Computed values

MnCoAs4 (space group P2/m), +1% (001) biaxial strain by PBEsol → net magnetic moment μ 0.14 μB/atom
Ca3PbSe4 (space group Pmmm) by r2SCAN → a 4.238 Å, b lattice parameter 6.020 Å, cell length c 8.514 Å, mass per unit volume 4.919 g/cm3, mean distance to the closest neighbouring atom 2.978 Å
Cs2CuInI6 (space group Fm-3m) by PBE+D3 → softest optical mode frequency at q = 0 (negative if unstable) -35.90 cm^-1
ordered Hf0.5Ti0.5GeO4 (space group C2/m), -2% (010) biaxial strain by HSE06 → calculated minimum vertical band gap 3.164 eV
Cd3S2Te (space group P3m1) by PET-OMAD-S (machine-learned potential) → cell volume per atom 27.6 Å3/atom
Lu4Bi3P (space group Pm-3m) by PET-MAD-S 1.6 (machine-learned potential) (remark: without LO-TO splitting) → ω_max(Γ) 169 cm^-1
TiNi5 (space group F-43m) by r²SCAN+rVV10 → cell volume per atom 11.3 Å3/atom
ordered YNi4Ga0.5Al0.5 (space group Cmmm) by r2SCAN → mean density of states in a window of roughly ±0.4 eV centred on EF 0.619 states/eV per atom
Na2SbNbO6 (space group P4/mmm) by PBEsol (remark: without LO-TO splitting) → ω_max(Γ) 858 cm^-1
ordered W0.5Mo0.5O3, 2D sheet by PBEsol → calculated minimum vertical band gap 2.118 eV
ordered VS0.5Se1.5 (space group P3m1) by HSE06 → largest local magnetic moment (spin contribution) 1.238 μ_B
TiMn2 Laves phase, -1% (0001) biaxial strain by PBEsol → mean density of states in a window of roughly ±0.4 eV centred on EF 1.298 states/eV per atom
ordered In0.75Al0.25P0.5As0.5 (space group Fmm2), Amm2 chemical order, 50% hetero-pairs by r2SCAN → mass per unit volume 4.739 g/cm3, mean distance to the closest neighbouring atom 2.473 Å, a 8.318 Å, b lattice parameter 8.351 Å, cell length c 11.77 Å
SrPbTiSnO6 (space group R3m), +0.75% [0001] uniaxial strain by PBE → a 5.692 Å, cell length c 14.18 Å, mass per unit volume 6.982 g/cm3, mean distance to the closest neighbouring atom 2.131 Å, distance from strontium to the closest atom in its first coordination shell 2.796 Å, first-shell Sr bond distance (max.) 2.959 Å
Ge2SnTiO6 (space group R3m) by PBE (remark: without LO-TO splitting) → ω_max(Γ) 746 cm^-1
ordered In0.25Ga0.75Te0.25Se0.75 (space group P3m1) by r²SCAN+rVV10 → softest optical mode frequency at q = 0 (negative if unstable) 17.70 cm^-1
Zr3HfO8 (space group P-4m2), +2.25% biaxial strain in the (001) plane by HSE06@PBE → calculated minimum vertical band gap 5.809 eV
Ir2Pd2GeSi3 (space group Pm) by PBEsol → cell volume per atom 14.8 Å3/atom
TaMoSe4 (space group P-6m2) by LDA → mean density of states in a window of roughly ±0.2 eV centred on EF 0.441 states/eV per atom
Pb7Bi4Se13 (space group C2/m), +1% [100] uniaxial strain by LDA → hole eff. mass (directional harmonic avg.) 1.783 m_0, total energy per atom referenced to zero strain 0.389 meV/atom, σ (uniaxial, tension positive) 0.457 GPa
rock-salt GeSe (space group Fm-3m), at 0.5 GPa by r2SCAN → cell volume per atom 22.0 Å3/atom [observed: GeSe (Pnma) at ambient pressure: volume = 22.91 Å³/atom (diffraction)]
zincblende indium(III) phosphide, +1% (001) biaxial strain by PET-OMat-S+D3(BJ) (machine-learned potential) → softest optical mode frequency at q = 0 (negative if unstable) 291.7 cm^-1
ordered Ta0.25Nb0.75S2 (space group P-6m2) by GFN1-xTB (tight binding) → softest optical mode frequency at q = 0 (negative if unstable) -42.06 cm^-1
yavapaiite-type BaMoP2O8, under biaxial strain of +2% in the (001) plane, other dimensions fixed by LDA (remark: doubtful) → mean density of states in a window of roughly ±0.4 eV centred on EF 0.248 states/eV per atom, spin polarization around the Fermi energy 90.33 %